First-principles data

AgNi (R3̄m) was studied in EAM (force field), where its modulus of rigidity (Hill average) equals 37.02 GPa, its E_VRH equals 101.2 GPa, its energy difference ΔE with respect to the P4/mmm phase equals 11.53 meV atom⁻¹, its Poisson's ratio (Hill) equals 0.367, its longitudinal sound speed in the polycrystalline material equals 4.309 km s⁻¹ and its transverse wave speed cT in a polycrystalline solid equals 1.974 km s⁻¹.
Experimentally, Al0.25Ga0.75N (alloy) has an optical gap of 4.2 eV (film, nanostructure, 10 K, approximate absorption edge, waveguide layer in GaN quantum dot heterostructure, photoluminescence excitation). Within PBE0@PBE, AlGa₃N₄ (P3m1) (+1.6% uniaxial strain along [0001]) is found to have a calculated VBM–CBM gap of 4.16 eV.
delafossite CoPdO2 (R-3m) was studied in DFT (PBEsol), where its volume per atom equals 10.1 Å³ per atom.
MgSnHgO₃ (Pmm2) (at 12 GPa) was studied in DFT (PBE), where its calculated VBM–CBM gap equals 0.00 eV.
Within MACE-MPA-0 (machine-learned potential), MoHfN₂ (P3m1) is found to have a volume per atom of 11.0 Å³ per atom.
Experiment gives Al3GaO6 (alloy, R-3c) a band gap of 7.88 eV (film, XPS energy-loss onset). Within PBE0@PBE, Al₃GaO₆ (R3) is found to have a calculated minimum direct energy gap of 7.098 eV.
ZrHfC₂ (R3̄m) (on the lattice of HfTiC2) was studied in r2SCAN meta-GGA, where its D(E) averaged from about 0.2 eV below to about 0.2 eV above EF equals 0.123 states/eV per atom.
EuGa2S2Se2 (Pm) (+3% biaxial strain in the (001) plane, other dimensions held) was studied in DFT (PBE), where its total magnetic moment per atom equals 1.00 μB per atom.
Within DFT (PBEsol), LiBiHf2O6 (R3) is found to have a mass density of 8.702 g/cm^3, an average nearest-neighbor distance ⟨dNN⟩ of 2.082 Å, a unit-cell edge length a of 5.580 Å, a cell length c of 14.20 Å and an average first-shell bond length around the Hf site of 2.059 Å.
MgCdZn2Si2O8 (C2) (-1% biaxial strain in the (010) plane) was studied in DFT (PBEsol) (remark: doubtful), where its direction-averaged hole mass mh (harmonic mean) equals 2.916 m0.
Within DFT-LDA, NbTaNa₂O₆ (Fm3̄m) (remark: doubtful: it includes the strain energy of another functional's geometry) is found to have a ΔHf of -2.88 eV per atom.
Within DFT (PBEsol), NaRbH₂O₂ (Pm) (-1% uniaxial strain along [001]) is found to have a calculated VBM–CBM gap of 2.58 eV.
Within DFT (PBEsol), H₂HfWO₆ (R3̄) (on the lattice of H2TiWO6) is found to have a calculated VBM–CBM gap of 2.18 eV.
GeSi₂N₄ (P2₁/m) (+2.4% uniaxial strain along [001], other dimensions held) was studied in PET-OMAD-S (machine-learned potential), where its strain-induced change in total energy equals 7.213 meV atom⁻¹ and its uniaxial normal stress (compression negative) equals 8.612 GPa.
Within DFT (PBE), CoFePdNi5 (P4/mmm) is found to have a total magnetic moment per atom of 1.07 μB per atom.
L10 ZnNi was studied in PET-OMat-S (machine-learned potential), where its ΔHf equals -0.25 eV per atom.